[LDA] Th2SiGeTe2 [P4/mmm], (1,1) superlattice: calculated VBM–CBM gap = 0.00 eV
[PBE] RbCsO2 [Pmmm], (2,2) superlattice: hole effective mass (harmonic mean over directions) = 2.483 m₀
[r2SCAN] 1T-CoTe2: calculated VBM–CBM gap = 0.00 eV; vs experiment: CoTe2 (Pnnm): band gap = 0 eV (a metal, no gap)
[LDA (VWN)] InGaSe2, sheet, two layers, turned 180°, Se over In: calculated VBM–CBM gap = 0.92 eV
[HSE06@PBE] InGaSeTe, sheet, two layers, parallel, Se over a hollow: calculated VBM–CBM gap = 0.77 eV
[PBE] Al4Cu2NiCo [P4/mmm], (1,1) superlattice: calculated VBM–CBM gap = 0.00 eV
[PBE] PtPdCs4C4 [P-3m1], (1,1) superlattice (remark: doubtful): hole effective mass (harmonic mean over directions) = 0.507 m₀
[PBE] CsRbBr2 [P4/mmm], 1 + 1 superlattice (remark: doubtful): hole effective mass (harmonic mean over directions) = 1.365 m₀
[WC] NiPdGe2 [Pmc21]: density of states within about 0.4 eV of the Fermi energy = 0.285 states/eV per atom
[r2SCAN] Ta2W2GeSi7 [Pm], 2 + 2 superlattice: formation energy from the elements = -0.29 eV per atom
[BLYP+D3(BJ)] In2SeS, sheet, bilayer, parallel stacking, S over Se (remark: doubtful): ionisation energy = 5.36 eV
[PBE+D3(BJ)] SnGeSe4 [P-3m1], (1,1) superlattice: elastic constant C33 = 29.71 GPa, elastic constant C44 = 10.10 GPa, Poisson's ratio (Hill) = 0.286
[MACE-MPA-0 (machine-learned potential)] PtFe2B3 [Cmcm] (remark: not the ground state; doubtful: it relaxed to a cell whose proportions differ from the given one's by over 8%): G_Hill = 32.32 GPa, isotropic Young's modulus in the Voigt–Reuss–Hill (VRH) scheme = 92.83 GPa, maximum phonon frequency at Γ (simulation cell) = 738.6 cm-1
[MACE-MPA-0 (machine-learned potential)] MnCuKS2 [I-4m2]: formation energy from the elements = -0.73 eV per atom
[PET-OMat-S (machine-learned potential)] CoNiSi2 [Pmm2]: formation energy from the elements = -0.45 eV per atom
[PBEsol] HfPbN2 [Ima2] (remark: doubtful): formation energy from the elements = -0.71 eV per atom